DFT results

- Rb2O (P-3m1): PBE0 (remark: doubtful: it includes the strain energy of another functional's geometry) structural energy difference relative to the Fm-3m form 24.77 meV per atom
- AgAlSe2 (P3m1): GGA-PBEsol volume per atom 20.9 Å^3/atom; vs measured: AgAlSe2 (I-42d): volume 23.83 Å³/atom (diffraction)
- Co<sub>6</sub>ZnGaSn<sub>4</sub> (P6/mmm), with the lattice vectors of Co<sub>6</sub>ZnGaGe<sub>4</sub>: AM05 density of states within about 0.4 eV of the Fermi energy 0.870 states/eV per atom, spin polarisation in the vicinity of the Fermi level -7.92 %, highest spin magnetic moment among all atomic sites 0.371 Bohr magnetons
- CuAlCOCl<sub>4</sub> (P-1): r²SCAN+D3(BJ) (remark: doubtful: the cell may not be fully relaxed; without LO-TO splitting) highest-frequency Γ mode without LO–TO splitting 2162 cm^-1
- TlHfS<sub>2</sub>Cl (P2<sub>1</sub>/m): GGA-PBEsol (remark: doubtful) hole effective mass m<sub>h</sub>* harmonically averaged over directions 1.057 m_e
- AgInTe<sub>2</sub> (R-3m): GGA-PBEsol calculated bandgap 0.00 eV; vs measured: AgInTe2 (I-42d): band gap 0.96 eV
- Mg3Rh2Cu (P4/mmm): r²SCAN basal-plane ρ<sub>e</sub>-ph at 300 K 7.669 μΩ cm, 300 K lattice-scattering resistivity along c 6.584 μΩ cm, e-ph coupling constant 0.191, electron MFP at 300 K 19.20 nm
- RhCuTe<sub>4</sub> (P2/m), at 4 GPa: BLYP density of states within about 0.2 eV of the Fermi energy 0.426 states/eV per atom